With DFT-r2SCAN, we obtain for orthorhombic TiVB2 [Amm2, no. 38] a cell volume per atom of 9.7 Å3/atom.
Calculations on tetragonal Cu2RuGa [P4/mmm, no. 123] with DFT-r2SCAN yield a cell volume per atom of 12.7 Å3/atom.
With DFT-r2SCAN, we obtain for orthorhombic Sc4PtGeO [Cmcm, no. 63] a cell volume per atom of 17.9 Å3/atom.
With DFT-r2SCAN, we obtain for cubic Cu3(AsF6)F6 [Im-3m, no. 229] a cell volume per atom of 13.7 Å3/atom.
Calculations on hexagonal Sr5Pu3O12 [P-62m, no. 189] with DFT-r2SCAN yield a cell volume per atom of 15.7 Å3/atom.
Calculations on Fr3Br2Cl [P-3m1] with r2SCAN+rVV10 yield a cell volume per atom of 48.0 Å3/atom.
In the lab, C14H18MgO (C2/c) shows a volume of 9.29 Å³/atom (193 K, diffraction). Calculations on monoclinic C14H18MgO [C2/c, no. 15] with r2SCAN+rVV10 yield a cell volume per atom of 8.4 Å3/atom.
With DFT-r2SCAN, we obtain for trigonal CaYbHg2Sn2 [P3m1, no. 156] a cell volume per atom of 26.1 Å3/atom.